Q: What does r2SCAN+U+rVV10 give for Ag$_{3}$CrCl$_{8}$ [C222, No. 21]?
A: The volume is 23 Å³/atom.

Task: estimate the r2SCAN+rVV10 result for diyttrium trisulfide [R$\bar{3}$c, No. 167].
Answer: volume 25 Å³/atom
In the lab, Y2S3 (P21/m) shows a volume of 23.57 Å³/atom (293 K, diffraction).

Q: What does r²SCAN give for Sr$_{2}$AgGe$_{2}$ [C2/m, No. 12]?
A: The volume is 27 Å³/atom.

Task: estimate the r²SCAN result for AuScS2 [C2/c].
Answer: volume 22 Å³/atom

Task: estimate the r²SCAN result for FePdAu [C2/m].
Answer: volume 15 Å³/atom

Q: What does r²SCAN give for Mg2InTaO6 [R3]?
A: The volume is 11 Å³/atom.

Q: What does r²SCAN give for Zr$_{3}$Co$_{2}$PtAl$_{3}$ [P$\bar{6}$2m, No. 189]?
A: The volume is 17 Å³/atom.

Q: What does r²SCAN give for SrAt$_{2}$·2H$_{2}$O [C2/c, No. 15]?
A: The volume is 18 Å³/atom.

Q: What does r²SCAN give for KZnIn$_{6}$ [P4/mmm, No. 123]?
A: The volume is 28 Å³/atom.

Q: What does r²SCAN give for Ti$_{4}$Nb$_{2}$Al$_{3}$C$_{3}$ [C2/c, No. 15]?
A: The volume is 14 Å³/atom.

Q: What does r²SCAN give for FeNiZn [I4mm]?
A: The volume is 12 Å³/atom.

Task: estimate the r²SCAN result for YPt3Cu2 [P6/mmm].
Answer: volume 17 Å³/atom

Task: estimate the r2SCAN+rVV10 result for Tl$_{3}$BiSe$_{4}$ [R$\bar{3}$m, No. 166].
Answer: volume 28 Å³/atom

Task: estimate the r²SCAN result for Rh$_{2}$MnGa [P4/mmm, No. 123].
Answer: volume 14 Å³/atom

Q: What does r2SCAN+rVV10 give for Rb3InBr4 [I4/mmm]?
A: The volume is 39 Å³/atom.

Task: estimate the r2SCAN+U result for MnRh2TeO8 [P2/m].
Answer: volume 11 Å³/atom